First-principles data

When molybdenum diarsenide (space group #12) (shear strain of +3.6% between the [001] and [010] directions) is calculated with PBE, the DOS within ~0.2 eV of E_F is 0.351 states/eV per atom.

We ran PBE on intermetallic Ti2GaAl (space group #123) (+1.5% axial strain in the [110] direction) and found that its DOS within ~0.2 eV of E_F is 0.815 states/eV per atom, its mean Fermi speed is 3.523 10⁵ m/s, its energy relative to the unstrained structure is 1.452 meV atom⁻¹ and its applied uniaxial stress (σ > 0 for tension) is 1.961 GPa.

When Ti6BC3 (space group #38) is calculated with PBEsol, the DOS within ~0.2 eV of E_F is 0.782 states/eV per atom.

When intermetallic Mn2RhGa (space group #123) is calculated with LDA, the DOS within ~0.2 eV of E_F is 0.957 states/eV per atom, the mean Fermi speed is 2.441 10⁵ m/s, the spin polarisation near the Fermi level is -26.32 % and the max. atomic spin moment m_s is 3.083 Bohr magnetons.

When VAu4 (space group I4/m) is calculated with PBE (remark: not the ground state), the DOS within ~0.2 eV of E_F is 0.893 states/eV per atom, the spin polarisation near the Fermi level is 65.78 %, the max. atomic spin moment m_s is 1.878 Bohr magnetons, the ħω_p (directional average) is 3.584 eV, the unscreened plasma energy in the basal plane is 3.550 eV and the intraband plasma energy for polarisation parallel to the c axis is 3.651 eV. Measurements on it find an ordered moment of 1 μB (for V, pulsed-field magnetization).

When Hf2ZrMoN4 (space group P4mm) is calculated with MS2, the DOS within ~0.2 eV of E_F is 0.405 states/eV per atom.

We ran PBE on Ti3Nb2N5 (titanium niobium nitride) (space group #166) (-2.4% (10-10) biaxial strain) and found that its DOS within ~0.2 eV of E_F is 0.404 states/eV per atom, its energy relative to the unstrained structure is 20.94 meV atom⁻¹ and its mean in-plane normal stress in the tension-positive convention is -14.00 GPa.

When SnSSe (space group #160) (in the MoSSe lattice) is calculated with PBE+D3(BJ), the DOS within ~0.2 eV of E_F is 0.564 states/eV per atom and the mean Fermi speed is 7.522 10⁵ m/s.